Simulation summary

compound & symmetry & case & functional & remark & result & experiment \\
\hline
In1 N5 Sc4 & C2/m, No. 12 & Se$_\text{N}$ defect (next to 2 In and 4 Sc), site fraction 1/15 & DFT-LDA & doubtful: it includes the strain energy of another functional's geometry & ΔE$_{sub}$ 3.5 eV & - \\
Nb2Ti2CN3 & I4/mmm & - & DFT (PBEsol) & - & N(E) within ~0.4 eV of E$_F$ 0.399 states/eV per atom; ΔH$_{mix}$ relative to NbTiN$_2$ (P4/mmm) and NbTiC$_2$ (P4/mmm) -8.471 meV per atom & - \\
Cu1 Ga1 S1 Te1(11$\bar{2}$0) & R3m, No. 160 & 7.9 Å thick film & DFT (PBEsol) & - & calculated direct gap E$_g$,dir 1.076 eV & - \\
Cu6Br2FI3 & P31m & - & DFT (PBE) & - & calculated E$_g$ 0.1 eV & - \\
CSi5 & P-6m2 & - & DFT (PBEsol) & - & N(E) within ~0.4 eV of E$_F$ 0.163 states/eV per atom & - \\
3R-WS2 & R3m & sheet, 1 layer & r²SCAN+D3(BJ)-ATM & - & E$_{vac}$ − E$_{VBM}$ 5.9 eV & WS2 (R3m): ionisation energy 5.74 eV (film, 1 layer) \\
O4 Sn1 Ti1(100) & I$\bar{4}$m2, No. 119 & 3.8 Å thick film & DFT (r2SCAN) & - & calculated E$_g$ 3.6 eV & - \\
O5 Ta2(010) & Cmmm, No. 65 & 12.9 Å thick film & DFT-LDA & - & CBM depth below vacuum 5.1 eV & O5 Ta2 (phase not stated): electron affinity 3.3 eV \\
NbMo2WSe8 & Pmm2 & - & DFT-LDA & - & N(E) within ~0.4 eV of E$_F$ 0.279 states/eV per atom; ΔH$_{mix}$ relative to NbMo$_3$Se$_8$ (Pmm2) and NbW$_3$Se$_8$ (Pmm2) -0.295 meV per atom & - \\
As1 Co1 Li1 & P4/nmm, No. 129 & C$_\text{i}^{0}$ defect, 24-atom supercell, referenced to the pure elements & DFT (PBEsol) & - & defect formation enthalpy ΔH$_f$ 2.1 eV & - \\
As1 W1(10$\bar{1}$0) & P6$_3$mc, No. 186 & 7.9 Å thick film & DFT (PBE) & - & average nearest-neighbor distance 2.524 Å; slab thickness between the outermost nuclei 5.349 Å; minimum interatomic distance 2.470 Å & - \\
Cr1 O4 Re1 & P$\bar{4}$3m, No. 215 & Bi$_\text{Cr}$ defect, site fraction 1/8 & LDA+U & doubtful: the moment doesn't fit the electron count, so bands are partly filled on this k-mesh & M$_{tot}$ per cell 34.45 μB; largest on-site spin moment 4.021 μB & - \\
Ba3Zr2SnO9 & Cmmm & - & rigid-ion Morse (force field) & - & mean atomic volume 15 Å3/atom & - \\
Ag3 P7 Sn1 & P2$_1$/m, No. 11 & - & DFT (PBEsol) & - & mean atomic volume 19 Å3/atom & volume 19.82 Å³/atom (diffraction) \\
tetragonal SrRuO$_3$ & I4/mcm, No. 140 & - & hybrid DFT (HSE06) & - & largest on-site spin moment 1.136 μB & SrRuO3 (Pnma): ordered moment 1.4 μB (for Ru, neutron powder diffraction) \\
CaMg2 & P63/mmc & Hf substituting for Ca, 1 in 12 & PET-MAD-S 1.6 (machine-learned potential) & - & ΔE$_{sub}$ 1.8 eV & - \\